* Ti3O4 (space group I4/mmm): r2SCAN mean atomic volume 9.9 Å^3/atom
* GeSn3S7Se (space group P3m1): rVV10 frequency of the lowest Γ-point optical mode (negative values denote imaginary frequencies) 18.55 cm-1
* Ag4Zn2InGa (space group Cmmm), uniaxial [001] strain of -0.75%: PET-MAD-S 1.6 (machine-learned potential) frequency of the lowest Γ-point optical mode (negative values denote imaginary frequencies) 39.77 cm-1
* PtCu3 (space group Pm-3m), -1.2% (001) biaxial strain: r2SCAN frequency of the lowest Γ-point optical mode (negative values denote imaginary frequencies) 136.7 cm-1
* BaIn2 (space group Imma), +0.75% biaxial strain in the (001) plane: PBEsol mean atomic volume 31.4 Å^3/atom
* GaAsO3 (space group R3m): r2SCAN+D3(BJ)-ATM (remark: without LO-TO splitting) highest phonon wavenumber at q = 0 (without LO–TO splitting) 777 cm-1
* MgCuPd2 (space group P4/mmm): rVV10 formation energy from the elements -0.48 eV atom⁻¹
* Pd6Cu2AgZn3 (space group P-1): LDA theoretical E_gap 0.00 eV
* Mg2SnGeS6 (space group R3): DD-PBE0 theoretical minimum direct energy gap 2.074 eV
* GaSbNP (space group P3m1): PBEsol formation energy from the elements 0.12 eV atom⁻¹
* AgInCl4 (space group I-4): LDA mean atomic volume 25.8 Å^3/atom
* SrIn2O4 (space group P2_1/m): r2SCAN static dielectric constant ε0 11.9; vs experiment: SrIn2O4 (Pnma): static permittivity = 12.3 (polycrystal, 96.5% dense, microwave dielectric measurement)
* Cs8AsPI2 (space group C2/m): mBEEF (remark: doubtful: it includes the strain energy of another functional's geometry) enthalpy of mixing ΔH_mix from the R-3m end members Cs4AsI and Cs4PI 0.177 meV per atom
* CdSc2S4 (space group P-42m): HSE03 frequency of the lowest Γ-point optical mode (negative values denote imaginary frequencies) 73.43 cm-1
* Zr2AgCd (space group P4/mmm), in the unit cell of Zr2AgZn: HSE06 (remark: without LO-TO splitting) highest phonon wavenumber at q = 0 (without LO–TO splitting) 180 cm-1
* WRu5 (space group P-62m): PET-OMAD-S (machine-learned potential) formation energy from the elements -0.02 eV atom⁻¹
* ScZrAuZn (space group P4mm): r2SCAN theoretical E_gap 0.00 eV
* Ag3In (space group I4/mmm): AM05 formation energy from the elements -0.06 eV atom⁻¹
* NaBi2TaO6 (space group R3), +3% biaxial strain in the (10-10) plane: PBEsol frequency of the lowest Γ-point optical mode (negative values denote imaginary frequencies) 75.96 cm-1, orientationally averaged electronic relative permittivity εr,∞ 5.434, long-wavelength refractive index n∞ averaged over polarisation directions 2.331
* Si4C3Ge (space group P-43m), under an applied pressure of 4 GPa: HSE06 N(E) within ~0.2 eV of EF 0.066 states/eV per atom
* HfRuFe4 (space group F-43m): PBEsol formation energy from the elements -0.15 eV atom⁻¹
* Hf4ZrTiN4 (space group P2/m): PBEsol mean atomic volume 13.3 Å^3/atom
* Mn3ZnO4 (space group P-43m): PET-OMat-S (machine-learned potential) (remark: not the ground state) mean atomic volume 13.8 Å^3/atom
* 3R-MoSe2, uniaxial [11-20] strain of -3%: CHGNet 0.3.0+D3(BJ) (machine-learned potential) frequency of the lowest Γ-point optical mode (negative values denote imaginary frequencies) 116.4 cm-1